Q: What does HSE12s give for a nanosheet of P₂S₃ (diphosphorus trisulfide) (space group #31) (4L)?
A: The electron affinity χ is 3.33 eV.

Task: estimate the DFT-r2SCAN result for Zr4Ru3Rh (space group Amm2).
Answer: mean Ru–neighbor distance (11 nearest neighbors) 2.918 angstrom

Q: What does DFT-PBEsol give for Cr substituting for Nb in Nb3In (space group Pm-3n) (1 in 24)?
A: The DOS near E_F (about ±0.4 eV) is 1.244 states/eV per atom, the spin polarisation near the Fermi level is -3.56 % and the maximum spin magnetic moment on a single atom is 2.319 μB.

Task: estimate the HSE03 result for Pt₂RuTa (space group #123).
Answer: DOS near E_F (about ±0.4 eV) 0.463 states/eV per atom

Q: What does r²SCAN+D3(BJ) give for CoNbTe₂ (space group #64)?
A: The formation energy from the elements is -0.36 eV atom⁻¹.

Q: What does r²SCAN+D3(BJ) give for a nanosheet of Mo₂S₃Te (space group #12) (3L)?
A: The cleavage energy is 0.45 J/m2.

Task: estimate the r²SCAN+SOC result for the (101) surface of Pd₃Ca₂ (space group #127) (d_slab = 10.7 Å).
Answer: electron work function 2.98 eV

Task: estimate the TM result for SnGe₄Si₉ (space group #160).
Answer: DOS near E_F (about ±0.4 eV) 0.090 states/eV per atom

Task: estimate the DFT-PBEsol result for neutral V_S (site 1 of 2) in Cd₅S₄Se (space group #166) (simulation box of 30 atoms).
Answer: DOS near E_F (about ±0.4 eV) 0.112 states/eV per atom

Task: estimate the DFT (LDA) result for Pd₃Pt₁₂Cr (space group #123) (remark: doubtful: it includes the strain energy of another functional's geometry).
Answer: formation energy from the elements -0.06 eV atom⁻¹

Q: What does DFT-HSE06 give for CdAg₂O₄ (space group #88)?
A: The calculated band-gap energy is 2.22 eV.

Task: estimate the HSEsol result for a nanosheet of Sn₃VS₃Se₅ (space group #6) (2L).
Answer: maximum spin magnetic moment on a single atom 1.209 μB

Task: estimate the DFT-PBEsol result for Y_Zr (14-fold site) in Pt₅Zr₃ (space group #123) (1 in every 12 substituted).
Answer: DOS near E_F (about ±0.4 eV) 0.477 states/eV per atom

Q: What does DFT-r2SCAN give for Bi_Pb in pyrite-type lead dioxide (space group #205) (1 in every 16 substituted)?
A: The cell length a is 5.374 angstrom, the average distance from the dopant site to its 6 nearest neighbors is 2.143 angstrom and the ΔV/V (per-atom volumes) is 0.410 %.

Q: What does DFT-PBEsol give for neutral Ga_Mg in Ga₂PdY₃Mg₃ (space group #157) (simulation box of 27 atoms)?
A: The DOS near E_F (about ±0.4 eV) is 0.640 states/eV per atom.

Task: estimate the v2-sregTM result for the (100) surface of MgYSc (space group P4/nmm) (8.4 Å film).
Answer: electron work function 3.26 eV

Q: What does MACE-MPA-0 (machine-learned potential) give for neutral V_Zn in Al₂ZnCuY (space group #107) (relative to the pure elements, supercell of 25 atoms)?
A: The formation energy E_f is 1.34 eV.

Q: What does DFT-r2SCAN give for neutral V_Rh in Pd₃Rh (space group #221) (in the rhodium-rich limit, using a cell of 32 atoms)?
A: The formation energy E_f is 0.97 eV.

Task: estimate the DFT-r2SCAN result for cubic barium zirconate.
Answer: isotropic aggregate V_P 6.940 km s⁻¹, polycrystalline shear wave velocity 4.035 km s⁻¹ and Debye characteristic temperature from elastic data 542.0 K
As measured, it has a Debye temperature of 544 K (from elastic constants, ultrasonic pulse echo).

Q: What does vdW-DF-cx give for Co₅Ir₂ (space group #166)?
A: The DOS near E_F (about ±0.4 eV) is 1.335 states/eV per atom, the spin polarisation near the Fermi level is -28.93 % and the maximum spin magnetic moment on a single atom is 1.690 μB.

Q: What does DFT-PBEsol give for V₄O₂HF₇ (space group #1)?
A: The volume per atom is 11.4 Å^3/atom.

Q: What does rev-vdW-DF2 give for the (111) surface of NiCo₃ (space group #221) (d_slab = 4.0 Å) (remark: doubtful)?
A: The magnetic moment is 1.40 μB per atom.

Q: What does DFT-HSE06 give for neutral Sn_Ag (site 1 of 2) in SnAg₂Sb (space group #11) (simulation box of 32 atoms)?
A: The DOS near E_F (about ±0.4 eV) is 0.337 states/eV per atom.

Task: estimate the MACE-MPA-0 (machine-learned potential) result for Ga₂Ir₄ScMg (space group #123).
Answer: bulk elastic modulus 206 GPa

Task: estimate the DFT-HSE06 result for the (100) surface of Mo₂V₅ (space group #12) (d_slab = 13.4 Å) (remark: doubtful: it includes the strain energy of another functional's geometry).
Answer: E_surf 3.13 J/m2

Task: estimate the DFT-HSE06 result for Cu6SnWSe8 (space group I-4m2).
Answer: calculated largest gap near E_F 1.173 eV and calculated energy gap between occupied and unoccupied states 1.173 eV

Q: What does DFT (LDA) give for Zn_Cu (next to 8 Cu) in beta1-AlCu₃ (16.7% Zn doping)?
A: The DOS near E_F (about ±0.4 eV) is 0.214 states/eV per atom.

Q: What does BLYP give for a neutral O vacancy (5-fold site) in NaSr2Ta3O9 (space group P-3m1) (30-atom cell)?
A: The DOS near E_F (about ±0.4 eV) is 0.271 states/eV per atom.

Q: What does HISS+SOC give for the (010) surface of BaNiGe (space group Pnma) (4.2 Å film)?
A: The calculated lowest direct bandgap is 0.642 eV.

Q: What does DFT-PBEsol give for the (11-20) surface of Ca4Ag2ZnGa (space group R-3m) (7.7 Å film)?
A: The electron work function is 3.17 eV.

Q: What does DFT-r2SCAN give for the (100) surface of InZn₂La₂ (space group #127) (d_slab = 10.8 Å)?
A: The DOS near E_F (about ±0.2 eV) is 0.809 states/eV per atom.

Task: estimate the DFT-PBEsol result for CsBiSTe (space group R3m).
Answer: calculated lowest direct bandgap 1.368 eV